a shorted capacitor of polar (Pca21) ZrO2 (001) between Ta(110) electrodes, 8 cation planes thick, bcc Ta strained to fit the film, abrupt single-domain model, polarization counted from cubic fluorite, at the interface that the polarization points toward
functional: r2SCAN+rVV10
remark: not checked against measurements
height of the first electrode layer above the film's outermost cations: 2.66 Å
vertical buckling in the electrode's terminating layer at the interface: 0.67 Å
net charge of the nearer electrode half by Bader partitioning, normalised to interface area: 0.93 e/nm²
average Bader charge of the film's outermost O atoms: -1.34 e
z(outermost O) − z(outermost cations) in the film (z pointing outward): 1.24 Å

baddeleyite-type hafnium(IV) oxide, H-O pair (H_i–O_i), charge -1, C1 symmetry, atom: the defect's H, with 1 O and 2 Hf as neighbours
functional: r2SCAN
single-atom spring constant k_max along the stiffest direction with all other atoms clamped: 46.6 eV/Å²
on-site IFC (intermediate axis, other atoms fixed): 3.73 eV/Å²
smallest eigenvalue of the on-site force-constant matrix with all other atoms held fixed: 2.42 eV/Å²
decrease in harmonic zero-point energy on replacing hydrogen with deuterium: 95 meV

tBuCOOH adsorbed on α-cristobalite SiO2(101) with 2.4 OSiMe3 and 2.4 OH per nm², coverage 0.61 per nm², reacted: C6H13O2 (with CH3 from the surface, on Si)
functional: rev-vdW-DF2//r2SCAN+rVV10
remark: not checked against measurements; one of several forms of this termination; other products may be lower
reactive adsorption energy from the gas (negative if exothermic): -1.25 eV

orthorhombic platinum monosilicide (space group #62)
functional: rev-vdW-DF2
average volume per atom: 15.3 A^3/atom
measured: volume = 14.79 Å³/atom (diffraction)